Computed values

We ran r2SCAN on CsV2CTe2 [P4/mmm] and found that its bulk modulus is 47 GPa. When MnScCrTe4 [Imma] is calculated with r2SCAN+rVV10, the bulk modulus is 53 GPa. We ran r2SCAN on a (131)-oriented surface of V3Co2NiSi3 [Amm2] and found that its surface energy is 2.37 J/m2. We ran r2SCAN on VH (vanadium monohydride) [Cccm] and found that its formation energy is -0.28 eV/atom. We ran r2SCAN+rVV10 on Co3In3P4 [Im-3m] and found that its formation energy is -0.16 eV/atom. When Y3S5 [P21/c] is calculated with r2SCAN+rVV10, the net magnetic moment is 0.00 μB/atom. We ran r2SCAN on Mn4Fe5 [I4/mmm] and found that its density is 7.12 g/cm³, its energy above competing phases is 119 meV/atom, its cohesive energy is 3.91 eV/atom and its states at Fermi level is 0.58 per eV per atom. We ran r2SCAN on W3CrPt8 [Cmmm] and found that its bulk modulus is 286 GPa. When K2Fe2Si2O7(O2) [P-1] is calculated with r2SCAN, the density is 2.78 g/cm³, the energy above competing phases is 105 meV/atom and the cohesive energy is 5.19 eV/atom. In experiments on Fe2H16S2O17 (P-1), the volume is 9.30 Å³/atom (diffraction). When Fe2(SO4)2(OH)2·7H2O [P1] is calculated with r2SCAN+U+rVV10, the volume is 8.8 Å³/atom. We ran the RPA on a reaction (on r2SCAN's orbitals) on Mo2Te3Se [P3m1] and found that its energy given off on taking up O2 by the RPA is 4.94 eV per molecule. We ran r2SCAN+rVV10, harmonic on In3F5 [Pm] and found that its lowest optical phonon at Γ (negative if imaginary) by r2SCAN is 33 cm⁻¹, its highest phonon at Γ without the LO shift by r2SCAN is 422 cm⁻¹, its lowest phonon among the waves that double the cell (negative if imaginary) by r2SCAN is -18 cm⁻¹, its most imaginary phonon (negative, or 0 if there is none) by r2SCAN is -18 cm⁻¹ and its top of the phonon spectrum by r2SCAN is 511 cm⁻¹.